1. BiSe₂ (bismuth diselenide) (space group C2/m): r2SCAN+rVV10 calculated smallest direct gap including spin–orbit coupling (SOC) 0.43 eV
2. YI₃ (yttrium triiodide) (space group R3̄): r2SCAN+rVV10 calculated smallest direct gap including spin–orbit coupling (SOC) 3.13 eV
3. Bi₂F₁₂Zn (space group P1̄): r2SCAN+rVV10 calculated smallest direct gap including spin–orbit coupling (SOC) 2.78 eV
4. Cs2AgAuCl6 (space group I4/mmm): r2SCAN+rVV10 calculated smallest direct gap including spin–orbit coupling (SOC) 0.60 eV
5. Tl3ThBr7 (space group Cm): r2SCAN+rVV10 calculated smallest direct gap including spin–orbit coupling (SOC) 3.30 eV
6. BiF₇Sr (space group P2₁/m): r2SCAN calculated smallest direct gap including spin–orbit coupling (SOC) 2.86 eV
7. HfSe₂ (hafnium(IV) selenide) (space group R3̄m): r2SCAN+rVV10 calculated smallest direct gap including spin–orbit coupling (SOC) 1.51 eV [measured: HfSe2 (1T, P-3m1): smallest direct gap 2.02 eV (reflectivity)]
8. BeTe₂Zn (space group Pmn2₁): r2SCAN+rVV10 calculated smallest direct gap including spin–orbit coupling (SOC) 1.99 eV
9. LiGaW2O8 (space group P2/c): r2SCAN calculated smallest direct gap including spin–orbit coupling (SOC) 3.65 eV
10. Ca4Hf4O11 (space group Pm): r2SCAN calculated smallest direct gap including spin–orbit coupling (SOC) 0.93 eV
11. Li₆UO₆ (hexalithium uranate) (space group R3̄m): r2SCAN calculated smallest direct gap including spin–orbit coupling (SOC) 2.03 eV
12. Pt(SO₄)₂ (platinic sulfate) (space group C2/m): r2SCAN+rVV10 calculated smallest direct gap including spin–orbit coupling (SOC) 2.47 eV
13. Li₁₆N₈OTa₂ (space group R3̄): r2SCAN calculated smallest direct gap including spin–orbit coupling (SOC) 4.02 eV
14. CaSb2F12 (space group P-1): r2SCAN+rVV10 calculated smallest direct gap including spin–orbit coupling (SOC) 5.95 eV
15. TeO₂ (tellurium(IV) oxide) (space group C2/c): r2SCAN+rVV10 calculated smallest direct gap including spin–orbit coupling (SOC) 3.94 eV [measured: TeO2 (alpha-TeO2 (paratellurite), P41212): smallest direct gap 3.79 eV (powder, diffuse reflectance spectroscopy)]
16. Li₈N₂Te (space group I4₁md): r2SCAN calculated smallest direct gap including spin–orbit coupling (SOC) 3.09 eV
17. F₄La₂Te (space group R3̄m): r2SCAN calculated smallest direct gap including spin–orbit coupling (SOC) 2.16 eV
18. O₂₀Sn₇Ti₃ (space group Cmmm): r2SCAN calculated smallest direct gap including spin–orbit coupling (SOC) 2.38 eV
19. GaLaTe₂ (space group P2₁/m): r2SCAN+rVV10 calculated smallest direct gap including spin–orbit coupling (SOC) 1.25 eV
20. Ba₃Bi₂O₆ (space group P1̄): r2SCAN calculated smallest direct gap including spin–orbit coupling (SOC) 3.33 eV
21. Ba4RhSbO8 (space group Cmmm): r2SCAN calculated smallest direct gap including spin–orbit coupling (SOC) 0.69 eV
22. Pb2PdCl6 (space group P21/c): r2SCAN+rVV10 calculated smallest direct gap including spin–orbit coupling (SOC) 1.65 eV
23. RbCu2I3 (space group Cmcm): r2SCAN+rVV10 calculated smallest direct gap including spin–orbit coupling (SOC) 2.55 eV
24. WSiO5 (space group C2/c): r2SCAN calculated smallest direct gap including spin–orbit coupling (SOC) 2.83 eV
25. Ba₄O₆Pt (space group R3̄c): r2SCAN calculated smallest direct gap including spin–orbit coupling (SOC) 2.31 eV
26. InTaO4 (space group Pnc2): r2SCAN calculated smallest direct gap including spin–orbit coupling (SOC) 4.12 eV
27. Ba₄O₈SbY (space group Cmmm): r2SCAN calculated smallest direct gap including spin–orbit coupling (SOC) 3.82 eV
28. F₄LiO₂Re (space group P4̄2₁m): r2SCAN+rVV10 calculated smallest direct gap including spin–orbit coupling (SOC) 3.65 eV
29. Sr2RhTaO6 (space group I4/m): r2SCAN calculated smallest direct gap including spin–orbit coupling (SOC) 1.52 eV
30. CsH₄O₅Sb (space group P1̄): r2SCAN calculated smallest direct gap including spin–orbit coupling (SOC) 4.31 eV
31. B₂MgO₆Pt (space group R3̄): r2SCAN calculated smallest direct gap including spin–orbit coupling (SOC) 2.89 eV
32. Ba₅Cl₂O₉Ta₂ (space group P6₃/mmc): r2SCAN calculated smallest direct gap including spin–orbit coupling (SOC) 4.15 eV